Crystal	Space group	System	Theory	Remark	Ionization potential [eV]	experimental value
karrooite (magnesium dititanate)	Cmcm, #63	(001)-oriented surface, 10.0 Å thick layer	DFT (PBEsol)	-	6.12	-
stannous sulfate (SnSO4)	Pnma, #62	nanosheet, 1-layer-thick film	HSE06@PBE	-	8.98	-
magnesium tin nitride (MgSnN2)	P3m1, #156	(11-20)-oriented surface, 8.6 Å thick layer	DFT (PBEsol)	-	5.11	-
O1-NiO2	P-3m1	sheet, 3 layers	PBE+D2	-	7.81	-
CsCNS(100) slab	Pnma, #62	4.1 Å thick layer	r2SCAN meta-GGA	-	6.07	-
A-type scandium oxide(0001) slab	-	22.2 Å thick layer	rSCAN	-	7.25	-
arsenic telluride (As2Te3)	-	Te_As⁰ defect in a sheet, supercell size: 30 atoms	DFT-LDA	doubtful	4.56	-
Cd3SSeTe(010) slab	Cm, #8	6.6 Å thick layer	DFT (PBE)	-	5.59	-
NaCl-type sodium bromide(110) slab	-	8.4 Å thick layer	r2SCAN meta-GGA	-	6.32	-
germanium monosulfide (GeS)	-	nanosheet	DFT (PBEsol)	-	5.01	-
lithium tetrafluoroaluminate (LiAlF4)	-	slab cut parallel to the (110) plane, film thickness ~9 Å	HSE06@PBE	-	11.49	-
hexagonal-diamond Ge	P63/mmc	(11-20) surface, 4.0 Å film, hydrogen-capped	r2SCAN meta-GGA	-	5.59	-
BiSbSe2Te	R3m, #160	nanosheet, 3L	PBE+D3(BJ)	-	5.25	-
magnesium germanium arsenide (MgGeAs2)	Pna2_1, #33	(010)-oriented surface, 4.2 Å thick layer	DFT (PBEsol)	-	5.41	-
ScGaAlN3(010) slab	Imm2, #44	8.8 Å thick layer	HSEsol	-	5.19	-
Sb2BiBrI2	P21	(100) surface, 8.7 Å film	PBE+D4	-	5.35	-
silicon carbide (SiC)	P-6m2, #187	nanosheet, 2L	LAK	doubtful	5.36	SiC (phase not stated): ionisation energy = 6.46 eV (p-type; sum of electron affinity and band gap)
antimony telluride (Sb2Te3)	R-3m, #166	nanosheet, 2L	r2SCAN+rVV10	-	4.73	-
tin disulfide (SnS2)	Fd-3m, #227	(001)-oriented surface, 5.3 Å thick layer	DFT (PBE)	-	5.94	SnS2 (2H polytype, hexagonal layered, P-3m1): ionisation energy = 6.44 eV (single crystal, (001) face, 300 K, XPS valence band and secondary electron cut-off)
ordered GeSe0.5S0.5	-	nanosheet	DFT (PBEsol)	-	4.28	-
GaAl2As2P(010) slab	Cm, #8	4.0 Å thick layer	HSE06@PBE	-	6.08	-
Sr2PbO4-type cadmium stannate(010) slab	-	9.9 Å thick layer	HSE06@PBE	-	7.15	-
yttrium niobate (YNbO4)	P2/c, #13	(010)-oriented surface, 10.8 Å thick layer	DFT (PBEsol)	-	7.07	-
MgSiO3	C2/m	(100) surface, 5.2 Å film	WC	-	6.39	-